DFT results

ordered GeS0.5Se0.5 (Pmc21), atomically thin sheet, 2 layers / vdW-DF / calculated smallest valence-to-conduction band gap at the same k-point 1.369 eV; vs measured: bulk GeS0.5Se0.5 (alloy, Pnma): smallest direct gap = 1.38 eV (polarised absorption and photoreflectance)
WMoS4 (Pmma), sheet, 2 layers / PBE0@PBE / calculated smallest valence-to-conduction band gap at the same k-point 2.892 eV; vs measured: bulk WMoS4 (alloy, P63/mmc): smallest direct gap = 1.92 eV (80 K, reflectance)